Computed values

DFT (r2SCAN) predicts that Cu₁₅Au₄Ga [P4/mmm, No. 123] has a net magnetization of 0.00 μ_B/atom.

DFT (r2SCAN) gives the (110) surface of ZrAu [P4/mmm] a surface energy of 1.43 J m⁻².

DFT (r2SCAN) gives Hf₄O [Cmce, No. 64] a net magnetization of 0.00 μ_B/atom.

DFT (r2SCAN) predicts that a dilute V solute in Co₂N [Pnnm, No. 58] has a vanadium heat of solution of -1.87 eV, a V solution enthalpy at saturation of 0.84 eV and a misfit volume of V of 3.1 Å3.

DFT (r2SCAN) gives Ba6La2Al4O15 [Cc] a heat of formation of -3.26 eV atom⁻¹.

r2SCANh predicts that Ag₃PS₄ [Pmn2₁, No. 31] has a net magnetization of 0.00 μ_B/atom.

DFT (r2SCAN) gives SrAl₂SiO₃N₂ [P2₁2₁2₁, No. 19] a V/N of 12.5 Å³ per atom.

the study of adsorption in HSE06+D4 (starting from r2SCAN's structures) predicts that the (001) surface of ZrNiZn4 [Pmma] has an energy of adsorption of hydrogen from D4-corrected HSE06 of -1.06 eV, an energy of adsorption of sulfur from D4-corrected HSE06 of -3.27 eV and a difference in adsorption energies ΔE_ads(H) − ΔE_ads(S) from D4-corrected HSE06 of 2.22 eV.

DFT (r2SCAN) gives Ta₆Mo₅Pt [Immm, No. 71] a Wulff shape elongation of 1.01, an ECS flatness of 1.02, an average surface energy of the equilibrium crystal shape of 2.98 J m⁻², an energy of formation of a 5 nm nanocrystal of 0.078 eV atom⁻¹ and a sphericity of the equilibrium crystal shape of 0.95.

r2SCAN0 gives Ba₂₃Sr₈PdO₃₂ [P4/mmm, No. 123] a heat of formation of -2.68 eV atom⁻¹.

an optimally tuned hybrid (PBE-based, with a spin-orbit correction) gives SrCaLaBiO₆ [Pc, No. 7] a calculated lowest direct band gap minus fundamental band gap from the optimally tuned hybrid of 0.21 eV.

r2SCAN+rVV10 predicts that (NO2)8Mo(AsF6)7F6 [P-1] has a V/N of 12.1 Å³ per atom.

DFT (r2SCAN) gives Ag₂HgGeTe₂S₂ [C2, No. 5] a crystal density of 6.19 g/cm³, a signed distance to the hull of all other phases (positive above) of 44 meV per atom and a cohesive energy Ec of 2.76 eV atom⁻¹.

r2SCAN+rVV10 gives LiLaBi₃ [Pbcm, No. 57] a heat of formation of -0.69 eV atom⁻¹.

hybrid DFT (HSE06) gives Sr₃Ga₂O₆ [R3̄c, No. 167] a V/N of 16.2 Å³ per atom.

DFT (r2SCAN) gives ArCo₁₂Al₃₈ [Cm, No. 8] (no spin) a crystal density of 4.06 g/cm³, a cohesive energy Ec of 4.05 eV atom⁻¹ and a density of states at the Fermi level of 0.294 per eV per atom.

DFT (r2SCAN) gives RhPS [P2₁3, No. 198] an elastic shear modulus of 116 GPa and an elastic modulus (E) of 284 GPa.

DFT (r2SCAN) gives the (110) surface of α-ThSi2-type LaGe2 [I41/amd] a work function of 3.50 eV.

DFT (r2SCAN) predicts that V7Sn [I4/mmm] has a Wulff shape elongation of 1, an ECS flatness of 1.21, a dominant facet family's share of the equilibrium crystal shape (ECS) area of 26 %, an average surface energy of the equilibrium crystal shape of 2.11 J m⁻², an energy of formation of a 5 nm nanocrystal of 0.177 eV atom⁻¹ and a sphericity of the equilibrium crystal shape of 0.95.

DFT (r2SCAN) predicts that Co₄AlSi₃(011̄2) [R3, No. 146] has a surface energy of 2.23 J m⁻².

In the lab, TiCo (Pm-3m) shows a shear modulus of 54 GPa and a Young's modulus of 143 GPa. DFT (r2SCAN) gives B2 TiCo (no spin) an elastic shear modulus of 27.4 GPa and an elastic modulus (E) of 78.6 GPa.

the study of a defect (r2SCAN, against HSE06's band edges) predicts that H in an interstitial position in ZnSe has a defect formation energy for a midgap Fermi level, minimized over the allowed atomic chemical potentials of 2.05 eV.

hybrid DFT (HSE06) gives Ca₃Zn₂P₄ [C2/m, No. 12] a hole Fermi surface complexity factor (HSE06) of 1.7, a mh* in the lightest direction (HSE06) of 0.16 mₑ, a mh* in the heaviest direction (HSE06) of 1.74 mₑ, a HSE06 minimum direct VB1–VB2 splitting near the VBM of 0.83 eV, an assured p-type complexity factor at the HSE06 level of 1.7 and an assured hole DOS mass mdh calculated with the HSE06 hybrid functional of 0.45 mₑ.

DFT (r2SCAN) predicts that Ag₈Al₃ [C2/m, No. 12] has a bulk elastic modulus of 109 GPa.

hybrid DFT (HSE06) predicts that AgCdInS₃ [I4̄2d, No. 122] (carriers: holes) has a mh* in the lightest direction (HSE06) of 0.71 mₑ, a mh* in the heaviest direction (HSE06) of 1.07 mₑ, an assured hole DOS mass mdh calculated with the HSE06 hybrid functional of 0.95 mₑ, a hole Fermi surface complexity factor (HSE06) of 1.1, an assured p-type complexity factor at the HSE06 level of 1.1 and a HSE06 minimum direct VB1–VB2 splitting near the VBM of 0.06 eV.

hybrid DFT (HSE06) predicts that Mg2Cd2Te3Se [Cm] has a calculated minimum direct energy gap of 2.13 eV and a calculated band-gap energy (incl. SOC) of 1.89 eV.

r2SCAN+U predicts that the (110) surface of double perovskite Ba2MnWO6 [Fm-3m] (on: anion) has a ΔE_H* (anion site) of -0.03 eV.

DFT (r2SCAN) gives ScCrTeO₆ [P3̄1c, No. 163] a crystal density of 5.30 g/cm³, a signed distance to the hull of all other phases (positive above) of 20 meV per atom and a cohesive energy Ec of 5.25 eV atom⁻¹.

r2SCANh predicts that BaMg₁₇Zn₁₈Se₁₈S₁₈ [P3m1, No. 156] has a calculated band-gap energy (incl. SOC) of 3.00 eV, a crystal density of 3.71 g/cm³ and a signed distance to the hull of all other phases (positive above) of 45 meV per atom.

the study of a defect (r2SCAN+rVV10, against HSE06's band edges) predicts that Mg in an interstitial position in ordered Sn₀.₂₅Ge₀.₇₅Te [R3m, No. 160] has a defect formation energy for a midgap Fermi level, minimized over the allowed atomic chemical potentials of 1.69 eV and a ΔEf of the interstitial (EF at mid-gap, μ of the pure element) of -0.23 eV.

DFT (r2SCAN) gives cubic SrZrO₃(110) an IP of 6.02 eV.

DFT (r2SCAN) predicts that ErTi₂Fe₉ [R3̄m, No. 166] (remark: 4f moments left out) has a net magnetization of 1.47 μ_B/atom.